Computed values

When Cd2Ge2PAs3 (C2) is calculated with r²SCAN (remark: doubtful: it includes the strain energy of another functional's geometry), the formation energy from the elements is -0.16 eV per atom.

When a neutral Sb vacancy in Pt5SrSb (P-1) (42-atom cell, chemical potentials of the pure elements) is calculated with PET-MAD-S 1.6 (machine-learned potential), the ΔEf is 2.66 eV.

We ran GGA-PBEsol on Ge substituting for Al in ScCu4Al (F-43m) (1 in 4) and found that its average DOS within approximately ±0.4 eV of the Fermi level is 0.285 states/eV per atom.

When substitutional C on the B site (site 6 of 8) in Co3Fe5B8 (Pmm2) (6.25% C-doped) is calculated with GGA-PBEsol, the average DOS within approximately ±0.4 eV of the Fermi level is 0.707 states/eV per atom, the spin polarisation in the vicinity of the Fermi level is -26.64 %, the total spin moment per cell is 7.723 Bohr magnetons and the maximum local spin moment is 1.239 Bohr magnetons.

When Zn5PdPt4 (P4/mmm) is calculated with GGA-PBEsol, the lowest zone-centre optic mode frequency (negative when imaginary) is 44.36 cm^-1.

When substitutional Cu on the Mo site in scheelite-type strontium molybdate (sublattice concentration 1/4) is calculated with HSE (remark: doubtful), the computed largest gap near EF is 2.253 eV.

When substitutional Zr on the Ti site in Nb3TiC2As2 (P3m1) (sublattice concentration 1/4) is calculated with r²SCAN, the average DOS within approximately ±0.4 eV of the Fermi level is 0.295 states/eV per atom.

We ran HSE on the (101) face of GaCoFe4 (P4/mmm) (film thickness 10.8 Å) and found that its workfunction is 3.91 eV.

When Ga4AlN2As3 (Cm) is calculated with HSE, the average DOS within approximately ±0.4 eV of the Fermi level is 0.061 states/eV per atom.

When neutral antisite Al on the Fe sublattice in AlPd6Fe (P4/mmm) (simulation box of 32 atoms) is calculated with r²SCAN, the mean outward NN displacement Δr around the defect is 0.002 angstrom and the maximum displacement of a host atom from its unrelaxed position is 0.007 angstrom.

When the (100) face of Ba4SbBiO (I4mm) (film thickness 10.4 Å) is calculated with GGA-PBEsol, the CBM depth below vacuum is 1.85 eV.

We ran DFT-LDA on the (001) face of perovskite GaYO3 (film thickness 10.5 Å) (remark: doubtful: it includes the strain energy of another functional's geometry) and found that its surface energy σ is 1.74 J/m².

We ran r²SCAN on substitutional P on the As site in NiFe2As (I4/mmm) (sublattice concentration 1/9) and found that its average DOS within approximately ±0.4 eV of the Fermi level is 0.413 states/eV per atom, its spin polarisation in the vicinity of the Fermi level is -16.38 %, its total spin moment per cell is 53.38 Bohr magnetons and its maximum local spin moment is 2.881 Bohr magnetons.

When Cs2SnHg2Te4 (C2/m) is calculated with PET-MAD-S 1.6+D3(BJ) (machine-learned potential), the V/N is 37.4 Å^3/atom.

We ran r²SCAN on the (10-10) face of Al3AgLa3Ge2 (P-62m) (film thickness 6.3 Å) and found that its average DOS within approximately ±0.2 eV of the Fermi level is 0.339 states/eV per atom.

When substitutional Cd on the Ag site in AgRb5O2Te (P4/mmm) (sublattice concentration 1/4) is calculated with r²SCAN, the total spin moment per cell is 0.927 Bohr magnetons and the maximum local spin moment is 0.063 Bohr magnetons.

We ran mBEEF on TaV2Fe3 (P4/mmm) (remark: doubtful: it includes the strain energy of another functional's geometry) and found that its formation energy from the elements is -0.09 eV per atom.

We ran GGA-PBEsol on Cd substituting for Ti in Ti4O5 (I4/m) (1 in 16) and found that its average DOS within approximately ±0.4 eV of the Fermi level is 0.406 states/eV per atom.

We ran GGA-PBEsol on NiCo2Fe3 (P3m1) (remark: not the ground state) and found that its average DOS within approximately ±0.2 eV of the Fermi level is 1.474 states/eV per atom, its spin polarisation in the vicinity of the Fermi level is -2.15 %, its arithmetic mean of the Voigt and Reuss shear moduli is 113.7 GPa, its Hill Young's modulus EH is 278.2 GPa, its elastic stiffness coefficient c33 is 388.6 GPa and its elastic stiffness coefficient c44 is 95.32 GPa.

We ran PET-OMat-S (machine-learned potential) on the (100) surface of La3Ni (Pnma) (10.5 Å film) and found that its surface energy σ is 0.80 J/m².

We ran vdW-DF-cx on substitutional Co on the Al site in lithium aluminum telluride (I-42d) (sublattice concentration 1/10) (remark: doubtful: it includes the strain energy of another functional's geometry) and found that its ΔE_sub is 2.97 eV.

When the (0001) face of Sn3Co2 (P6_3/mmc) (film thickness 6.3 Å) is calculated with HSE (remark: doubtful: it includes the strain energy of another functional's geometry), the surface energy σ is 0.85 J/m².

We ran r²SCAN on CuCaO2 (Cmmm) and found that its bulk modulus B0 is 137 GPa. Experimentally, CuCaO2 (P4/mmm) has a bulk modulus of 96 GPa.

We ran r²SCAN on the (100) surface of HfGeO4 (P4/nbm) (10.2 Å film) and found that its surface energy σ is 1.12 J/m².